DFT results

Cu2ZnSnS4 (I-42m) by DFT (PBEsol) -> volume 19.4 Å³ per atom [observed: Cu2ZnSnS4 (I-4): volume 20.02 Å³/atom (293 K, diffraction)]
orthorhombic ordered In0.8Ga0.2P0.8Sb0.2 (Imm2, no. 44), under 6 GPa by PET-MAD-S 1.6 (machine-learned potential) -> volume 24.1 Å³ per atom
Li3NbO4 (I4/mmm), at 4.5 GPa by PET-OMAD-S (machine-learned potential) -> volume 8.5 Å³ per atom [observed: Li3NbO4 (C2/m) at ambient pressure: volume 9.48 Å³/atom (300 K, diffraction)]
monoclinic B2Al2NAs3 (C2, no. 5) by r2SCAN meta-GGA -> volume 14.8 Å³ per atom
orthorhombic MoAg3 (Pmmm, no. 47) by SG4 -> volume 16.2 Å³ per atom
orthorhombic SiO2 (silica) (C2221, no. 20), uniaxially strained by +4.5% along [001] by DFT (PBEsol) -> volume 15.9 Å³ per atom [observed: unstrained SiO2 (C2221): volume 15.08 Å³/atom (diffraction)]
Sc3SiO (Pm-3m) by WC -> volume 15.7 Å³ per atom
monoclinic HfTi4Mn (C2/m, no. 12), -2.4% (001) biaxial strain by r2SCAN meta-GGA -> volume 16.1 Å³ per atom
hexagonal TiPdAl (P63/mmc, no. 194) by r2SCAN meta-GGA -> volume 15.2 Å³ per atom
tetragonal Pb2Fe2OS2F2 (I4/mmm, no. 139) by HSE06 hybrid DFT -> volume 16.8 Å³ per atom
trigonal Hf2PtS6 (P-3m1, no. 164) by rVV10 -> volume 21.6 Å³ per atom
AlNbO4 (Cmmm), +3% uniaxial strain along [100] by r2SCAN meta-GGA -> volume 10.6 Å³ per atom
rhombohedral K2LiAs (R3m, no. 160) by HSE06 hybrid DFT -> volume 31.0 Å³ per atom
Ba2CdO3 (C2/c) by DFT (PBEsol) -> volume 18.7 Å³ per atom
monoclinic Li2PtO3 (lithium platinate) (C2/m, no. 12), uniaxially strained by +1.5% along [100] by DFT (PBEsol) -> volume 9.3 Å³ per atom
InGa2AlSb4 (I-4) by r2SCAN+SOC -> volume 30.5 Å³ per atom
ilmenite-type zinc metatitanate by LDA+U -> volume 10.1 Å³ per atom
tetragonal Nb8Ag (I4/mmm, no. 139) by GFN1-xTB (tight binding) -> volume 18.1 Å³ per atom
tetragonal SrPdGa3 (I4mm, no. 107) by r2SCAN-L -> volume 20.7 Å³ per atom
orthorhombic Mg3La3Sc3CdIn2 (Imm2, no. 44) by HSE06 hybrid DFT -> volume 26.6 Å³ per atom
monoclinic ScInS3 (P21/m, no. 11), uniaxially strained by -0.75% along [010] by PET-OMat-S+D3(BJ) (machine-learned potential) -> volume 23.4 Å³ per atom
Al4NAs2Sb (I-4) by PET-MAD-S 1.6 (machine-learned potential) -> volume 20.2 Å³ per atom
alpha-bismuth ferrite, +2% (10-10) biaxial strain by HSE06 hybrid DFT -> volume 12.9 Å³ per atom [observed: unstrained BiFeO3 (R3c): volume 12.47 Å³/atom (295 K, diffraction)]
tetragonal AgAl3As2Se2 (P-4m2, no. 115) by DFT-LDA -> volume 22.9 Å³ per atom